* AlB2-type ScB2, +0.8% biaxial strain parallel to (10-10): GGA-PBE density of states within about 0.2 eV of the Fermi level 0.315 states/eV per atom, mean Fermi velocity 5.913 10⁵ m/s, energy relative to the unstrained cell 1.979 meV/atom, mean in-plane stress, positive in tension 3.774 GPa
* body-centered cubic Ta: r²SCAN density of states within about 0.2 eV of the Fermi level 1.252 states/eV per atom, mean Fermi velocity 6.193 10⁵ m/s, Drude plasma energy (mean over directions) 8.867 eV, resistivity times mean free path, ρλ (mean over directions) 4.319 10⁻¹⁶ Ω m²; vs experimental value: plasma energy = 7.2 eV (295 K, Drude fit)
* VTaB2 in P-6m2: GGA-PBE density of states within about 0.2 eV of the Fermi level 0.181 states/eV per atom, mean Fermi velocity 4.023 10⁵ m/s
* NaPd in Fd-3m: r²SCAN (remark: doubtful) density of states within about 0.2 eV of the Fermi level 0.329 states/eV per atom
* L12 Ni3Ge, +0.8% [111] uniaxial strain: GGA-PBEsol (remark: doubtful) density of states within about 0.2 eV of the Fermi level 0.481 states/eV per atom
* RuCuAl in I4mm, at the lattice parameters of NiCuAl: GGA-PBE density of states within about 0.2 eV of the Fermi level 0.910 states/eV per atom, mean Fermi velocity 3.097 10⁵ m/s
* TiZr2NbN4 in P-6m2: GGA-PBE density of states within about 0.2 eV of the Fermi level 0.409 states/eV per atom
* LaIn3 in Pm-3m: GGA-PBE density of states within about 0.2 eV of the Fermi level 0.509 states/eV per atom